DFT results

r²SCAN+rVV10 run on tetratin triphosphide (Sn₄P₃) (space group R3̄m, rhombohedral) finished: volumetric mass density = 5.87 g cm⁻³, decomposition energy (negative if stable) = 7 meV/atom, E_coh = 3.55 eV per atom, density of states at the Fermi energy = 0.23 per eV per atom [experiment: density 5.87 g/cm³ (As3Sn4 type, X-ray diffraction)]
r2SCAN run on LaNiBN (001) (space group P4/nmm, tetragonal), spin polarization neglected finished: surface energy σ = 0.97 J/m²
r2SCAN run on V2Mo13 (space group P-1), (-111) surface finished: surface energy σ = 3.31 J/m²
PBEsol run on Nb₁₂InSn₃ (space group Pmmm, orthorhombic) finished: formation energy = -0.16 eV per atom
HSE06 run on AgMg₂InTe₄ (space group I4̄2m, tetragonal) finished: calculated band gap = 2.01 eV
r²SCAN+U run on Ca₃Ni₄Mn(SO₄)₈ (space group C2/m, monoclinic) finished: formation energy = -1.91 eV per atom
the study of adsorption in BEEF-vdW (on RPBE's structures) run on YTl₂ (010) (space group Cmmm, orthorhombic) finished: BEEF-vdW error estimate for E_ads(O) = 0.54 eV
r²SCAN+rVV10 run on Ni₂SiTe₂ (space group P6₃/mmc, hexagonal) finished: formation energy = -0.27 eV per atom
r²SCAN+rVV10 run on zirconium dodecaboride (ZrB₁₂) (space group Fm3̄m, cubic), (311)-oriented surface (remark: perhaps lowered by a distortion) finished: surface energy σ = 3.08 J/m²
r2SCAN run on 2H-copper scandium oxide finished: shear elastic modulus = 49 GPa, elastic modulus = 133 GPa
r2SCAN run on Y4IrIn (space group F-43m) finished: volumetric mass density = 6.87 g cm⁻³, E_coh = 4.99 eV per atom
r²SCAN+rVV10 run on Rb₂AgNbSe₄ (space group Fddd, orthorhombic) finished: volumetric mass density = 4.52 g cm⁻³, decomposition energy (negative if stable) = -26 meV/atom, E_coh = 3.88 eV per atom
r2SCAN run on YNi₂Ge₂ (space group I4/mmm, tetragonal) finished: volumetric mass density = 7.34 g cm⁻³, decomposition energy (negative if stable) = -44 meV/atom, E_coh = 4.95 eV per atom, density of states at the Fermi energy = 0.61 per eV per atom
r2SCAN run on CaMg₂Pt (130) (space group Cmcm, orthorhombic) finished: work function Φ = 3.41 eV
r2SCAN run on Pb15Zr16TiO48 (space group P1), no spin finished: formation energy = -2.73 eV per atom
r2SCAN run on Lu₂Ru₂O₇ (space group Fd3̄m, cubic), magnesium interstitial defect (remark: may include the filling of a band) finished: binding energy of an extra magnesium atom to the host lattice = 0.37 eV, intercalation voltage for one added Mg atom = 0.18 V
r²SCAN+rVV10 run on Bi3Se2 (space group R-3m), (01-15) surface finished: surface energy σ = 0.35 J/m²
r2SCAN run on Ti₃Nb₂C₄ (312̄) (space group C2/m, monoclinic) finished: surface energy σ = 1.96 J/m²
a Pourbaix diagram (r²SCAN, with tabulated energies of ions and oxides) run on Ti₈N₅ (space group P4̄m2, tetragonal), pH: 0 finished: aqueous decomposition free energy ΔG_pbx at 0.3 V and pH 0 = 2.36 eV per atom, atomic fraction lost to dissolution or gas evolution at pH 0 and 0.3 V (excluding O and H) = 100 %, volume ratio of oxygen-containing solid products to the parent phase at pH 0 and 0.3 V = 0.0
HSE06 run on BeCdGe₂P₄ (space group I4̄, tetragonal) finished: formation energy = -0.21 eV per atom
HSEsol run on Mg₈Hg₈Cd₁₆OSe₃₁ (space group Cm, monoclinic) finished: formation energy = -0.80 eV per atom
r²SCAN+rVV10 run on EuGeBr (space group P3̄m1, trigonal) finished: calculated band gap = 0.00 eV
r2SCAN run on GdCd₃ (space group P6₃/mmc, hexagonal) finished: highest magnetic moment on any atom = 7.26 μB, saturation magnetization = 0.00 T, unsigned degree of spin polarisation at EF = 0.00 %, ferromagnetic stabilization energy relative to the lowest competing magnetic order = -23 meV per magnetic atom
HSE06 run on Ag₂InAlO₄ (space group P2/m, monoclinic) finished: calculated minimum vertical gap between the valence and conduction bands = 2.24 eV